Calculations on Ba2LuBiO6 (space group #148) with HSE06 hybrid DFT yield a calculated band gap of 3.38 eV.
Calculations on Cs2ZrGe2O7 (space group #15) with r2SCAN meta-GGA yield a calculated band gap of 4.68 eV.
Calculations on C10H8O2 (space group #2) with HSE06 hybrid DFT yield a calculated band gap of 3.78 eV.
With r2SCAN meta-GGA, we obtain for Cu6ZrWS8 (space group F-43m) a calculated band gap of 1.45 eV.
Calculations on SrPdPt2Si2 (space group #164) with HSE06 hybrid DFT yield a calculated band gap of 0.00 eV.
With HSE06 hybrid DFT, we obtain for PdSe2 (space group #205) a calculated band gap of 0.00 eV. As measured, PdSe2 (layered pentagonal, Pbca) has a band gap of 0.5 eV (optical transmission and reflection).
Calculations on CaPO3 (space group #14) with HSE06 hybrid DFT yield a calculated band gap of 6.96 eV.
Calculations on RaHfF6 (space group #166) with r2SCAN meta-GGA yield a calculated band gap of 7.78 eV.
With r2SCAN+rVV10, we obtain for La3AuN (space group #62) a calculated band gap of 0.00 eV.
Calculations on BaI2·2H2O (space group #15) with GW (G0W0@r2SCAN) yield a calculated band gap of 6.03 eV.
Calculations on LiGeNbO5 (space group Pnma) with HSE06 hybrid DFT yield a calculated band gap of 5.26 eV.
With r2SCAN meta-GGA, we obtain for Mg2RhGe2 (space group #127) a calculated band gap of 0.00 eV.
With HSE06 hybrid DFT, we obtain for C6H15NO8 (space group #4) a calculated band gap of 6.36 eV.
With HSE06 hybrid DFT, we obtain for Cs3Ba2CeO6 (space group #12) a calculated band gap of 0.27 eV.
Calculations on C7H9FN2O2 (space group #2) with HSE06 hybrid DFT yield a calculated band gap of 4.28 eV.
With GW (G0W0@r2SCAN), we obtain for KAgO (space group I4/mmm) a calculated band gap of 3.32 eV.
With r2SCAN meta-GGA, we obtain for Ni2SiP (space group #14) a calculated band gap of 0.00 eV.
With r2SCAN+rVV10, we obtain for Na2TbDyTe4 (space group P2/m) (remark: 4f levels left out) a calculated band gap of 1.42 eV.
With GW (G0W0@r2SCAN), we obtain for X1-Lu2SiO5 a calculated band gap of 7.20 eV. Measurements on Lu2SiO5 (C2/c) find an optical gap of 6.6 eV (8 K).
With HSE06 hybrid DFT, we obtain for AgNpBr5 (space group #15) a calculated band gap of 2.39 eV.
With HSE06 hybrid DFT, we obtain for HoCoO3 (space group #62) (remark: 4f levels left out) a calculated band gap of 3.18 eV.
Calculations on Rb2KAlP2 (space group #72) with HSE06 hybrid DFT yield a calculated band gap of 1.64 eV.
With HSE06 hybrid DFT, we obtain for ScTaRh2Bi2 (space group #31) a calculated band gap of 1.06 eV.
Calculations on PbScInCl6 (space group #149) with r2SCAN+rVV10 yield a calculated band gap of 2.94 eV.